Computed values

compound; symmetry; method; volume per atom [Å^3/atom]; measured
orthorhombic S1 Se1 Si1; I212121; r2SCAN; 24.4; -
rhombohedral Cd2 O12 Rb2 W3; R3; r2SCAN; 18.3; -
orthorhombic ordered Cs0.75Rb0.25O; Pmm2; r²SCAN+rVV10; 24.5; -
cubic B1 N1; F-43m; r2SCAN; 5.9; volume 5.91 Å³/atom (diffraction)
orthorhombic Ac1 N3 Th2; Immm; PBEsol; 17.9; -
ScNiGa3; Pm-3m; r2SCAN; 17.6; -
LaPS; Pnma; r²SCAN+rVV10; 23.1; -
hexagonal Cd1 Ga1 La1; P63mc; PBEsol; 24.5; -
Ag4PbSI4; P63mc; r2SCAN; 33.9; -
NaLi2H3; Cmc21; r2SCAN; 11.7; -
BeHfF6; C2/c; r2SCAN; 13.2; -
orthorhombic K1 Na1 S2 Te1; Cmc21; r²SCAN+rVV10; 26.3; -